{"compound": "1T-TiTe₂", "experiment": "bulk modulus 28.6 GPa (1T, CdI2-type trigonal, powder, high-pressure synchrotron XRD)", "method": "r2SCAN", "bulk modulus B0 [GPa]": 21}
{"compound": "KSmS₂", "space_group": "R3̄m", "method": "r2SCAN+rVV10", "bulk modulus B0 [GPa]": 47}
{"compound": "Gd₂Si₂O₇", "space_group": "P2₁/c", "method": "r2SCAN", "bulk modulus B0 [GPa]": 113}
{"compound": "CuZn2GaS4", "space_group": "I-42m", "method": "r2SCAN", "bulk modulus B0 [GPa]": 82}
{"compound": "ordered GaSb₀.₅P₀.₅", "space_group": "R3m", "method": "r2SCAN", "bulk modulus B0 [GPa]": 65}
{"compound": "TaSe4", "space_group": "C2/c", "method": "r2SCAN+rVV10", "bulk modulus B0 [GPa]": 33}
{"compound": "MnCoB2", "space_group": "Pmc21", "method": "r2SCAN", "bulk modulus B0 [GPa]": 257}
{"compound": "Sc₂MgO", "space_group": "R3̄m", "method": "r2SCAN+rVV10", "bulk modulus B0 [GPa]": 83}
{"compound": "SrHgSn", "space_group": "P6₃/mmc", "method": "r2SCAN+rVV10", "bulk modulus B0 [GPa]": 41}
{"compound": "Ca3AlN3", "space_group": "P63/m", "method": "r2SCAN", "bulk modulus B0 [GPa]": 86}
{"compound": "chalcopyrite BeSiP₂", "method": "r2SCAN", "bulk modulus B0 [GPa]": 100}
{"compound": "ScCrTeO₆", "space_group": "P3̄1c", "method": "r2SCAN", "bulk modulus B0 [GPa]": 179}
{"compound": "Y₅Zn₂", "space_group": "C2/c", "method": "r2SCAN", "bulk modulus B0 [GPa]": 34}
{"compound": "K3In4Bi4", "space_group": "Immm", "method": "r2SCAN+rVV10", "bulk modulus B0 [GPa]": 30}
{"compound": "KCu₂NbSe₄", "space_group": "Ama2", "method": "r2SCAN", "bulk modulus B0 [GPa]": 23}
{"compound": "β-Al₂TiO₅", "method": "r2SCAN+U", "bulk modulus B0 [GPa]": 202}
{"compound": "Sc₂Rh₃Ge₅", "space_group": "Cmc2₁", "method": "r2SCAN", "bulk modulus B0 [GPa]": 140}
{"compound": "KDyCdTe₃", "space_group": "Cmcm", "method": "r2SCAN+rVV10", "bulk modulus B0 [GPa]": 24}
{"compound": "Heusler ScCu2In", "space_group": "Fm-3m", "method": "r2SCAN", "bulk modulus B0 [GPa]": 109}
{"compound": "Ba₃(BO₃)P", "space_group": "P6₃/mmc", "method": "r2SCAN+rVV10", "bulk modulus B0 [GPa]": 51}
{"compound": "CaB₂O₄", "space_group": "P2₁/c", "method": "r2SCAN+U", "bulk modulus B0 [GPa]": 169}
{"compound": "Y4NiAg", "space_group": "F-43m", "method": "r2SCAN", "bulk modulus B0 [GPa]": 59}
{"compound": "SrPbO₂", "space_group": "P2₁/m", "method": "r2SCAN", "bulk modulus B0 [GPa]": 22}
{"compound": "Ti3VN4", "space_group": "Pm-3m", "method": "r2SCAN", "bulk modulus B0 [GPa]": 289}
{"compound": "WCrB₂", "space_group": "Amm2", "method": "r2SCAN", "bulk modulus B0 [GPa]": 293}
{"compound": "L10 MnPd", "method": "r2SCAN", "bulk modulus B0 [GPa]": 143}
{"compound": "Mg3SbN", "space_group": "Pm-3m", "method": "r2SCAN+rVV10", "bulk modulus B0 [GPa]": 88}
{"compound": "CaCu₃Ti₄O₁₂", "space_group": "Im3̄", "experiment": "bulk modulus 212 GPa (powder, energy-dispersive X-ray diffraction to 46 GPa at room temperature)", "method": "r2SCAN", "bulk modulus B0 [GPa]": 228}
{"compound": "CdAsP", "space_group": "Pna2₁", "method": "r2SCAN", "bulk modulus B0 [GPa]": 55}
{"compound": "Ga₅SnSb₃Te", "space_group": "P1", "method": "r2SCAN+rVV10", "bulk modulus B0 [GPa]": 52}
{"compound": "CaPdIn", "space_group": "Pnma", "method": "r2SCAN+rVV10", "bulk modulus B0 [GPa]": 71}
{"compound": "Sc₃C", "space_group": "C2/m", "method": "r2SCAN", "bulk modulus B0 [GPa]": 74}